Computed values

According to LAK, LaIr2Zn2B (P4/mmm) has an E_form of -0.64 eV/atom.

At the LDA level, GeSbSe3 (R-3, rhombohedral) (+0.5% [1-100] uniaxial strain) shows an atomic volume of 25.1 Å³ per atom.

According to BEEF-vdW, Zr5NbAu2 (P-4m2) has a N(E) within ~0.2 eV of EF of 0.977 states/eV per atom.

According to r2SCAN, ω-zirconium has an atomic volume of 23.1 Å³ per atom. Measurements on Zr (Im-3m) find a volume of 23.72 Å³/atom (diffraction).

At the PBEsol+D3(BJ) level, Li2BaTiO4 (I-42m) shows a static εr of 10.6.

At the r2SCAN level, V3Cr (P4/mmm) shows a min. optical phonon freq. at Γ (imag. as negative) of 141.7 cm-1.

At the PBEsol level, Pt2AgB (R3m, rhombohedral) shows an atomic volume of 14.0 Å³ per atom.

At the HISS level, Rh3Pt (I4/mmm, tetragonal) shows a theoretical E_gap of 0.00 eV.

At the MACE-MPA-0 (machine-learned potential) level, Au2HgSiTe4 (I-42m, tetragonal) shows a min. optical phonon freq. at Γ (imag. as negative) of 22.85 cm-1.

According to rev-vdW-DF2, alpha-AuO2F6 (under 2 GPa) has a maximum local spin moment of 0.424 Bohr magnetons.

At the HSE06 level, Zr2MoCu (Fm-3m) shows a N(E) within ~0.2 eV of EF of 0.578 states/eV per atom and an avg. Fermi velocity vF of 4.844 10⁵ m/s.

At the PBEsol level, LuScAl4S8 (C2/m, monoclinic) (cell parameters taken from LuScIn4S8) (remark: without LO-TO splitting) shows an ω_max(Γ) of 292 cm-1.

According to PBEsol+SOC, Sc2PdAl3 (R-3m, rhombohedral) has a N(E) within ~0.2 eV of EF of 0.747 states/eV per atom.

According to HSE06, BaGaGeF (P4/nmm) has an E_form of -1.76 eV/atom.

According to BLYP+U, ErMnNi4 (F-43m, cubic) has a N(E) within ~0.2 eV of EF of 1.759 states/eV per atom, a spin polarization near EF of -77.17 % and a maximum local spin moment of 3.725 Bohr magnetons.

According to TASK, CoRu3Ni4 (P4/mmm) has a net magnetization of 0.79 Bohr magnetons per atom.